In the lab, PbCl2 (Pnma) shows a volume of 25.91 Å³/atom (diffraction). With r2SCAN+rVV10, we obtain for cotunnite (PbCl2) (space group Pnma) a cell volume per atom of 25.8 Å³ per atom.

With r²SCAN, we obtain for the (601) face of monoclinic Ba3Cu4Sb4 (space group C2/m) a surface energy of 0.52 J m-2.

With r²SCAN, we obtain for orthorhombic Ba2BiInS5 (space group Cmc2_1) an equilibrium crystal shape (ECS) elongation of 1.03.

Calculations on Al7BN8 (space group Cm) with r²SCAN yield a density of 3.30 g cm⁻³, a formation energy ΔEcp relative to the most competing phases of 136 meV per atom and an E_coh per atom of 5.82 eV per atom.

With r²SCAN, we obtain for Cu5Au4Al (space group P-1) a magnetic moment of 0.00 μ_B/atom.

With r2SCAN+rVV10, we obtain for the (10-14) face of rhombohedral NaO2Tl (space group R-3m) an EA (semi-local DFT) of 4.46 eV and an ionization energy (IE) calculated with a semilocal XC functional of 5.43 eV.

With HSE06, we obtain for monoclinic MgNd2O6Sn (space group P2_1/c) (remark: 4f levels left out) a calculated direct band gap of 6.00 eV.

Calculations on orthorhombic PPr2Si (space group Cmcm) with r²SCAN (remark: another defect is cheaper) yield a lowest formation energy of an AB + BA antisite defect pair of 7.15 eV.

With the study of a defect (r2SCAN+rVV10, against HSE06's band edges), we obtain for the Li_i defect in triclinic Pb2Se5 (space group P1) a formation energy of the defect with the Fermi level at mid-gap, under growth conditions that favour it of 0.25 eV and an interstitial E_f at EF = Eg/2 (elemental chemical potential) of -1.88 eV.

Calculations on monoclinic BaCa7O32Zr12 (space group Cm) with r²SCAN yield a shear modulus of elasticity of 49 GPa and a Young's modulus E of 129 GPa.

Calculations on orthorhombic NSc2Zn (space group Cmcm) with HSE06 yield a calculated band-gap energy of 0.00 eV.

With the study of adsorption in HSE06 (starting from r2SCAN+rVV10's structures), we obtain for the (010) face of monoclinic Al5Sb3Te3 (space group Cm) (slab: large) an energy of hydrogen adsorption with the Heyd–Scuseria–Ernzerhof (HSE06) functional of 0.49 eV.

Calculations on orthorhombic Ca2CdPSb (space group Cmc2_1) with r²SCAN yield a density of 4.35 g cm⁻³, a formation energy ΔEcp relative to the most competing phases of 19 meV per atom and an E_coh per atom of 3.24 eV per atom.

Calculations on a neutral N vacancy in YHfN2 (space group R-3m) with r²SCAN yield a neutral vacancy formation energy E_f for the highest-electronegativity element of 4.43 eV and a vacancy-induced change in total magnetic moment of 0.00 μ_B.

Calculations on tetragonal PdZn3 (space group I4/mmm) with r²SCAN yield a density of 9.05 g cm⁻³, a formation energy ΔEcp relative to the most competing phases of -11 meV per atom, an E_coh per atom of 2.50 eV per atom and a density of states at the Fermi level of 0.20 per eV per atom.

Calculations on Cs4MnF6 (space group R-3c) with r2SCAN+U yield a density of 4.63 g cm⁻³ and a formation energy ΔEcp relative to the most competing phases of 18 meV per atom.

With r²SCAN, we obtain for the (221) surface of Fe5Ga3 (space group Cmmm) a vacuum work function of 4.65 eV.

As measured, S2W (P63/mmc) has a band gap of 1.3 eV (single crystal, p-type). With r²SCAN, we obtain for tungstenite (S2W) (space group P6_3/mmc) (spin polarization neglected) a calculated band-gap energy of 1.37 eV.

Calculations on monoclinic Hf5N6Zr (space group C2/m) with r²SCAN yield a density of 12.66 g cm⁻³, a formation energy ΔEcp relative to the most competing phases of 41 meV per atom, an E_coh per atom of 7.41 eV per atom and a density of states at the Fermi level of 0.29 per eV per atom.

With PBEsol, we obtain for the (111) face of orthorhombic CrNb36Si23 (space group Pmm2) (spin polarization neglected) a surface energy of 2.52 J m-2.

Calculations on orthorhombic Cu5Ga7Sc (space group Imm2) with r²SCAN yield a magnetic moment of 0.00 μ_B/atom.

With r2SCAN+rVV10, we obtain for tetragonal CuGaMg2S4 (space group I-42m) a bulk modulus B0 of 72 GPa.

Calculations on the (110) face of cubic MgO6Pb2Te with r2SCAN+rVV10 (remark: about 0.4 eV less on a face of like energy; the crystal distorts in a learned potential) yield an EA (semi-local DFT) of 2.91 eV and an ionization energy (IE) calculated with a semilocal XC functional of 6.49 eV.

With RPBE, we obtain for the (0001) surface of NiNb4S8 (space group P63/mmc) a non-dissociative H2O adsorption energy with the RPBE functional of -0.63 eV.